crystal  space group  case  functional  remark  result  measured
ordered Mg0.5Hg0.5S  R3m  under uniaxial strain of -0.8% in the [11-20] direction  PET-MAD-S 1.6 (machine-learned potential)  without LO-TO splitting  highest-frequency Γ mode without LO–TO splitting 333 cm^-1  -
InGaAl2Sb4  Pmm2  -  DFT (PBEsol)  -  formation energy -0.10 eV per atom  -
rutile PtO2  -  -  DFT (PBEsol)  -  lattice parameter a 4.515 angstrom; unit-cell parameter c 3.198 angstrom; density 11.57 g/cm³; ⟨dNN⟩ 1.977 angstrom  a = 4.485, c = 3.13 Å (powder); PtO2 (P-3m1): density 10.2 g/cm³
PbHfO2S  P4/mmm  -  r2SCAN meta-GGA  -  theoretical Eg^dir 1.828 eV  -
HfVTi2O8  Cmmm  -  DFT (PBEsol)  doubtful  DOS within ~0.4 eV of EF 0.275 states/eV per atom; spin polarisation near the Fermi level 90.32 %  -
BaTaO3  Pm-3m  -3% biaxial (001) strain at constant perpendicular cell length  WC  -  DOS within ~0.2 eV of EF 0.211 states/eV per atom  -
rocksalt TiN  -  -3.6% axial strain along [111] at fixed cross-section  MEAM (force field)  without LO-TO splitting  highest-frequency Γ mode without LO–TO splitting 501 cm^-1  -
ordered Si0.5Ge0.5O2  Cmmm  under uniaxial strain of -1.5% in the [001] direction  DFT (PBE)  -  energy relative to the unstrained structure 3.112 meV atom⁻¹; longitudinal stress in uniaxial tension (+) or compression (−) -7.415 GPa  -
PbZrO3  P4mm  -  DFT (PBEsol)  -  theoretical energy gap 2.11 eV  -
Al2NP  R3m  under uniaxial strain of +1% in the [1-100] direction  DFT (PBEsol)  -  energy relative to the unstrained structure 0.409 meV atom⁻¹; longitudinal stress in uniaxial tension (+) or compression (−) 1.066 GPa  -
Hf2W3N5  R-3m  -  DFT (PBEsol)  -  DOS within ~0.2 eV of EF 0.492 states/eV per atom  -
TiSn3S8  Pm  -0.8% biaxial strain in the (001) plane  PBE+D3(BJ)  -  lattice parameter a 6.250 angstrom; cell length b 3.565 angstrom; unit-cell parameter c 11.56 angstrom; density 4.259 g/cm³; ⟨dNN⟩ 2.513 angstrom; smallest first-neighbour distance of tin 2.531 angstrom  -
W3AlC2  P63/mmc  -  PET-OMat-S (machine-learned potential)  -  lowest optical-branch frequency at the BZ center (negative for an imaginary mode) 37.07 cm^-1  -
SnCdSe2  -  two-dimensional crystal, uniaxially strained by +0.75% along a shortest lattice vector  r²SCAN+D3(BJ)  -  conduction-band effective mass 0.32 m₀  -
BaSrPt2O6  P-6m2  7.5 GPa  r2SCAN meta-GGA  -  volume 13.7 Å3/atom  -
Pd3Au3Sn2  R3m  -  PET-OMat-S (machine-learned potential)  -  formation energy -0.25 eV per atom  -
Ge3Si  P3m1  +2.4% biaxial strain in the (0001) plane  MACE-MPA-0 (machine-learned potential)  -  lowest optical-branch frequency at the BZ center (negative for an imaginary mode) 62.16 cm^-1  -
SrAu2  P6/mmm  -1.5% biaxial (0001) strain at constant perpendicular cell length  DFT (PBE)  -  DOS within ~0.2 eV of EF 0.328 states/eV per atom; average vF 8.011 10⁵ m/s; energy relative to the unstrained structure 7.089 meV atom⁻¹; average in-plane normal stress (+ tensile, − compressive) -2.907 GPa  -
TiHfSiN  R3m  -  optB88-vdW  -  theoretical energy gap 0.00 eV  -
NbWMo2S8  Imm2  -  GFN1-xTB (tight binding)  doubtful: it relaxed to a cell whose proportions differ from the given one's by over 8%  volume 17.1 Å3/atom  -
AgCuCl2  R-3m  16 GPa  r²SCANh  -  theoretical energy gap 1.67 eV  -
beta-Sn3N4  P63/m  -  SevenNet-0 (machine-learned potential)  without LO-TO splitting  highest-frequency Γ mode without LO–TO splitting 704 cm^-1  -
In2Ga2Sb3As  Pmm2  -  DFT (PBEsol)  -  volume 29.9 Å3/atom  -
MnFe2  C2/m  -2.25% axial strain along [100] at fixed cross-section  DFT (PBEsol)  doubtful  DOS within ~0.4 eV of EF 1.186 states/eV per atom; maximum local spin moment 1.276 μB; energy relative to the unstrained structure 7.905 meV atom⁻¹; longitudinal stress in uniaxial tension (+) or compression (−) -10.89 GPa  -
wurtzite GaSb  -  under uniaxial strain of +1.2% in the [11-20] direction  DFT (PBEsol)  -  lowest optical-branch frequency at the BZ center (negative for an imaginary mode) 37.20 cm^-1  -
SnSi3  P-4m2  +1.5% biaxial strain in the (001) plane  DFT-LDA  -  volume 23.1 Å3/atom  -
Ba3Sn2Te7  I4/mmm  -  revPBE+D3(BJ)  doubtful  DOS within ~0.4 eV of EF 0.341 states/eV per atom  -
FeOCl  P2/c  -1.5% uniaxial strain along [100]  rVV10  -  longest Cl–X distance (X = first-shell neighbor) 2.365 angstrom; average strain perpendicular to the loading direction 0.538 %  -
HfRuP  P-62m  -  r2SCAN meta-GGA  -  theoretical energy gap 0.00 eV  band gap 0 eV (a metal, no gap)
BeZn3Te4  Cm  -  PBE0@PBE  -  theoretical energy gap 3.14 eV  -
SnSiTe  P4/nmm  (001)-plane biaxial strain: +2.4%  rev-vdW-DF2  -  volume 27.2 Å3/atom  -
PrLiOS  P4/nmm  -  CHGNet 0.3.0 (machine-learned potential)  without LO-TO splitting  highest-frequency Γ mode without LO–TO splitting 417 cm^-1  -